Calculated properties

[PBE+D3(BJ)] trigonal ordered In0.75Ga0.25Se (space group P3m1, #156), +0.75% uniaxial strain along [1-100]: theoretical minimum direct energy gap = 0.274 eV
[non-SCC DFTB (tight binding)] monoclinic SiO2 (space group C2/c, #15), +3% uniaxial strain along [001], other dimensions held: strain energy per atom = 2.495 meV per atom, uniaxial stress (tension positive) = 2.020 GPa
[MACE-MPA-0 (machine-learned potential)] KO4I (space group F-43m) (remark: without LO-TO splitting): highest-frequency Γ mode without LO–TO splitting = 797 cm-1
[HSE06@PBE] Al4P2AsSb (space group Pmm2): theoretical band-gap energy = 1.2 eV
[MACE-MPA-0 (machine-learned potential)] cubic KTe2O6 (space group Fd-3m, #227): Hill shear modulus = 48.58 GPa, modulus of elasticity (Hill average) = 125.0 GPa, single-crystal elastic constant C11 = 159.6 GPa, single-crystal elastic constant C12 = 66.13 GPa, single-crystal elastic constant C44 = 49.84 GPa, Poisson's ratio (Hill) = 0.286
[DFT-PBEsol] tetragonal Zr2Ag (space group I4/mmm, #139), at 1.5 GPa: V/N = 20 Å³/atom; vs measured: Zr2Ag (I4/mmm) at ambient pressure: volume 21.08 Å³/atom (diffraction)
[DFT-PBEsol] 10H-ZnS, -1.5% uniaxial strain along [11-20]: hole conductivity effective mass (directional harmonic mean) = 0.420 m0; vs measured: unstrained ZnS (phase not stated): hole mass 0.57 m_e (weighted average)
[optB88-vdW] tetragonal MnCo2Ni (space group P4/mmm, #123): net spin moment = 0.9 μB/atom
[DFT-PBEsol] trigonal ordered Cd0.5Mg0.5Te (space group P3m1, #156): lattice parameter a = 4.576 Å, c = 7.463 Å, calculated density = 4.810 g/cm³, average nearest-neighbor distance = 2.796 Å, minimum first-shell distance around Mg = 2.786 Å, maximum distance from Mg to its first-shell neighbors = 2.798 Å
[DFT-PBE] rhombohedral ScGa3O6 (space group R3, #146): theoretical minimum direct energy gap = 3.389 eV
[HSE06@PBE] orthorhombic SrZrO3 (space group Imma, #74), -1.6% biaxial strain in the (001) plane: theoretical minimum direct energy gap = 5.539 eV
[optB86b-vdW] HgZnSiSe2S2 (space group P-4), -3% biaxial strain in the (110) plane: me* = 0.17 m0
[GW (G0W0@LDA)] trigonal BaMg2P2 (space group P-3m1, #164), -1.2% biaxial strain in the (10-10) plane: theoretical minimum direct energy gap = 2.522 eV
[DFT-PBEsol] orthorhombic Sb2GaP3 (space group Imm2, #44), on the lattice of In2GaP3: density of states N(E) averaged over approximately EF ± 0.2 eV = 0.543 states/eV per atom
[DFT (LDA)] trigonal TiSnTaS6 (space group P3m1, #156), -1% biaxial strain in the (0001) plane: density of states N(E) averaged over approximately EF ± 0.2 eV = 0.269 states/eV per atom
[GFN1-xTB (tight binding)] monoclinic ordered GaP0.4As0.6 (space group Cm, #8), +3% uniaxial strain along [100]: V/N = 24 Å³/atom
[vdW-DF2] fct FePt, at 20 GPa: density of states N(E) averaged over approximately EF ± 0.2 eV = 0.580 states/eV per atom, average band velocity magnitude at EF = 5.549 10⁵ m/s, electron spin polarization in an energy window around EF = -36.09 %, largest atomic spin magnetic moment = 2.831 μ_B; vs measured: FePt (P4/mmm): ordered moment 2.8 μB (for Fe, by neutron diffraction, on a bulk sample)
[DFT-PBEsol] orthorhombic Ti3Al5 (space group Pmmm, #47), +2% uniaxial strain along [100]: V/N = 16 Å³/atom
[TPSS] trigonal Ti3ZrNb2N6 (space group P3m1, #156): density of states N(E) averaged over approximately EF ± 0.4 eV = 0.425 states/eV per atom
[DFT-PBE] trigonal LiCu3In2 (space group P-3m1, #164): calculated density = 6.300 g/cm³, average nearest-neighbor distance = 2.548 Å, lattice parameter a = 4.235 Å, c = 14.50 Å, average In-site bond length (6 nearest neighbors) = 2.736 Å
[DFT-PBEsol] MgZnO2 (space group P-4m2), +3.6% shear strain between [110] and [001]: strain energy per atom = 3.353 meV per atom, shear stress = 2.547 GPa
[PET-MAD-S 1.6 (machine-learned potential)] trigonal Al2GeGa5 (space group P3m1, #156): V/N = 22 Å³/atom
[DFT (LDA)] CuIn2Al3O8 (space group Cm): minimum first-shell distance around O = 1.769 Å, maximum distance from O to its first-shell neighbors = 2.106 Å
[DFT-PBE] rhombohedral ScZnInO4 (space group R3m, #160), +4.5% shear strain between [0001] and [1-100]: hole conductivity effective mass (directional harmonic mean) = 1.086 m0, strain energy per atom = 4.174 meV per atom, shear stress = 2.263 GPa